When ZnS (phase not stated) is measured, the ionisation energy is 7.5 eV. wurtzite ZnS (10-10) (6.5 Å thin film) was studied in LDA, where its ionization potential equals 6.08 eV.
Within PBE, diamond cubic Si (111) (H-terminated 12.6 Å slab) is found to have an ionization potential of 4.78 eV.
Measurements on the (110) surface of ZnTe (F-43m) find an ionisation energy of 5.76 eV ((110) face). Within r2SCAN+D4, cubic ZnTe (110) (13.1 Å thin film) is found to have an ionization potential of 5.40 eV.
When CdS (P63mc) is measured, the ionisation energy is 7.26 eV (photoemission). wurtzite CdS (10-10) (P6_3mc) (3.6 Å thin film) was studied in r2SCAN, where its ionization potential equals 5.96 eV.
A neutral S vacancy (3-fold site) in a sheet of Cd2SbPS6 (30-atom cell) was studied in PBE (remark: doubtful), where its ionization potential equals 6.05 eV.
Within PBEsol, wurtzite MgSe (11-20) (P6_3mc) (8.4 Å thin film) is found to have an ionization potential of 6.35 eV.
Within HSE06, an isolated sheet of ZnTiAs2S8 (C2) (layer count 2) is found to have an ionization potential of 6.53 eV.
Within PBE, a thin film exposing the (110) face of InP (approximately 8 Å thick, with Sb on the outermost P sites) is found to have an ionization potential of 4.08 eV.
When MgO (Fm-3m) is measured, the ionisation energy is 6.7 eV (MIES). Within revPBE+D3(BJ), B4 MgO (11-20) (6.6 Å thin film) is found to have an ionization potential of 5.35 eV.
Within PBE, Sr2ZrTiO6 (100) (I4/m) (11.4 Å thin film) is found to have an ionization potential of 6.04 eV.
Within r2SCAN, CuPt-ordered InGaSb2 (11-20) (6.7 Å thin film) is found to have an ionization potential of 4.82 eV.
In the lab, AlN (P63mc) shows an ionisation energy of 9.5 eV (air-exposed epitaxial film, unchanged after sputter and anneal, synchrotron ARUPS). wurtzite AlN (10-10) (P6_3mc) (13.5 Å thin film) was studied in PBEsol, where its ionization potential equals 5.72 eV.
Within PBE+D3(BJ), anti-K2NiF4-type Ca4P2O (100) (9.0 Å thin film) is found to have an ionization potential of 2.94 eV.
CdHgAsI (11-20) (R3m) (6.7 Å thin film) was studied in vdW-DF-cx, where its ionization potential equals 5.12 eV.
Within optB88-vdW, an isolated sheet of Pt5S2Se8 (C2/m) (layer number N = 1) is found to have an ionization potential of 5.71 eV.
An isolated sheet of SnZnSSe (R3m) (layer number N = 1) was studied in LDA (remark: doubtful), where its ionization potential equals 5.65 eV.
Within LDA, the (11-20) surface of Sn5C4Ge (R3m) (7.5 Å film) is found to have an ionization potential of 4.70 eV.
Ag4SeTe (010) (Pc) (4.3 Å thin film) was studied in PBEsol, where its ionization potential equals 5.05 eV.
marcasite-type FeP2 (010) (11.3 Å thin film) was studied in PW91 (remark: doubtful), where its ionization potential equals 5.30 eV.
Within vdW-DF2, an isolated sheet of Ni3Cl5Br (Cm) (layer number N = 1) (remark: doubtful) is found to have an ionization potential of 6.66 eV.
CdHgTe2 (11-20) (P3m1) (6.9 Å thin film) was studied in HSE06, where its ionization potential equals 5.77 eV.
An isolated sheet of AuI (P4_2/ncm) (layer count 2) was studied in LDA, where its ionization potential equals 4.95 eV.
Within PBEsol+D3(BJ), an isolated sheet of 2H-CdI2 (layer number N = 1) is found to have an ionization potential of 6.14 eV.
A sheet of 1T-PtSe2 (P-3m1) (2 layers) was studied in r2SCAN, where its ionization potential equals 5.04 eV.